First-principles data

When the manganese zinc cobalt sulfide MnZnCo4S8 [F-43m, No. 216] is calculated with DFT (PBE) (remark: doubtful: the gap is so narrow that the bands may be inverted), the electron band mass is 0.57 m_0.

We ran MACE-MPA-0 (machine-learned potential) on the copper zinc titanium sulfide Cu2ZnTiS4 [Pmn21, No. 31] and found that its Hill shear modulus is 22.34 GPa, its modulus of elasticity (Hill average) is 60.49 GPa and its relative total energy (I-42m phase taken as zero) is 2.00 meV/atom.

We ran DFT (PBE) on the Mn-Fe-Pd-Ni compound MnFePdNi5 [Amm2, No. 38] (-3.6% uniaxial strain parallel to [010]) and found that its lattice parameter along the a axis is 3.666 Å, its unit cell dimension b is 6.981 Å, its c-axis lattice parameter is 7.378 Å, its theoretical density is 8.982 g cm⁻³, its average nearest-neighbor distance ⟨d_NN⟩ is 2.482 Å and its shortest Fe–X distance (X in the first shell) is 2.450 Å.

We ran PBE+D3(BJ) on the zirconium platinum sulfide ZrPtS4 [P2/m, No. 10] and found that its bulk modulus B is 42 GPa.

When rh-In2O3 ((0001) biaxial strain, ε = +3.6%) is calculated with DFT (PBEsol), the V/N is 13 Å³ per atom. Measurements on unstrained In2O3 (R-3c) find a volume of 12.61 Å³/atom (diffraction).

When V6SnSb [Pm-3] (-2% biaxial strain in the (110) plane) is calculated with DFT (PBE), the V/N is 15 Å³ per atom.

We ran rSCAN on the tantalum niobium carbide Ta2NbC3 [P-3m1, No. 164] and found that its V/N is 11 Å³ per atom.

When Sr2AlNbO6 [P4/mmm] is calculated with DFT (LDA), the calculated minimum direct band gap is 1.062 eV.

We ran DFT (PBE) on Cd2Hg2S3Se [P3m1, No. 156] ((10-10) biaxial strain, ε = -1%) (remark: without LO-TO splitting) and found that its highest optical phonon frequency at Γ is 274 cm^-1.

When WMoS2Se2 [Pm] (-1.5% biaxial strain in the (001) plane) is calculated with SevenNet-l3i5+D3(BJ) (machine-learned potential), the V/N is 18 Å³ per atom.

We ran DFT (LDA) on BSbO4 [I-4, No. 82] and found that its elastic constant C33 is 53.40 GPa, its elastic constant C44 is 25.84 GPa, its Poisson's ratio from the Hill-averaged bulk and shear moduli is 0.279, its polycrystalline P-wave velocity is 3.986 km/s, its transverse acoustic velocity v_T in polycrystalline form is 2.208 km/s and its Debye characteristic temperature from elastic data is 314.6 K.

When the titanium niobium carbide Ti4Nb4C5 [Cm, No. 8] ((001) biaxial strain, ε = +2.4%) is calculated with DFT (PBE), the average DOS within approximately ±0.4 eV of the Fermi level is 0.485 states/eV per atom, the E_strain is 15.62 meV/atom and the average of the two in-plane principal stresses (tension taken as positive) is 7.868 GPa.

When CoNi3Ge2Si2 [Pm, No. 6] (+1.5% uniaxial strain parallel to [010]) is calculated with DFT (PBEsol), the V/N is 12 Å³ per atom.

We ran MACE-MPA-0+D3(BJ) (machine-learned potential) on ZrSiSe [P4/nmm] (on the lattice of ZrSiTe) and found that its Hill shear modulus is 36.86 GPa, its modulus of elasticity (Hill average) is 84.37 GPa, its elastic constant C11 is 181.7 GPa, its elastic constant C12 is 29.61 GPa, its elastic constant C13 is 37.26 GPa and its elastic constant C33 is 19.59 GPa.

We ran hybrid DFT (HSE06) on a sheet of PbSe and found that its calculated energy gap is 1.8 eV.

We ran PBEsol+D3 on In4As3Sb [Amm2] (-4.5% biaxial strain in the (001) plane) and found that its V/N is 28 Å³ per atom.

We ran hybrid DFT (HSE06) on orthorhombic GeS (pressurized to 2 GPa) and found that its calculated minimum direct band gap is 1.643 eV. Experiment gives GeS (Pnma) at ambient pressure a smallest direct gap of 1.7 eV (single crystal, 20 K, photoreflectance).

We ran GW (G0W0@PBE) on fluorite CdF2 [Fm-3m, No. 225] (pressurized to 8 GPa) and found that its calculated energy gap is 5.7 eV. Experimentally, CdF2 (Fm-3m) at ambient pressure has a band gap of 7.8 eV (an indirect gap, at an unstated temperature).

When Mg3In2GeO8 [Cm, No. 8] is calculated with HSE06@PBE, the calculated energy gap is 3.5 eV.

We ran DFT (PBEsol) on α-PbO2-type SnO2 [Pbcn] and found that its electron band mass is 0.17 m_0. Experiment gives SnO2 (P42/mnm) an electron mass of 0.3 m_e (density-of-states).

When CsLuC2O6 [C2/c, No. 15] is calculated with SevenNet-0 (machine-learned potential), the Hill shear modulus is 13.62 GPa, the modulus of elasticity (Hill average) is 36.49 GPa, the Poisson's ratio from the Hill-averaged bulk and shear moduli is 0.340, the polycrystalline P-wave velocity is 3.560 km/s, the transverse acoustic velocity v_T in polycrystalline form is 1.753 km/s and the Debye characteristic temperature from elastic data is 232.4 K.

When the tantalum niobium phosphide TaNb2P3 [Fdd2, No. 43] (under biaxial strain of +1.5% in the (001) plane, other dimensions fixed) is calculated with DFT (PBEsol), the E_strain is 10.48 meV/atom and the average of the two in-plane principal stresses (tension taken as positive) is 7.350 GPa.

When W7Co [C2/m] is calculated with EAM (force field) (remark: not the ground state), the Hill shear modulus is 136.3 GPa, the modulus of elasticity (Hill average) is 348.8 GPa, the Poisson's ratio from the Hill-averaged bulk and shear moduli is 0.280, the polycrystalline P-wave velocity is 4.984 km/s, the transverse acoustic velocity v_T in polycrystalline form is 2.757 km/s and the Debye characteristic temperature from elastic data is 366.2 K.

We ran DFT (PBE) on SrCaV2O6 [P4/mmm] (remark: doubtful) and found that its maximum local spin moment is 0.342 μ_B.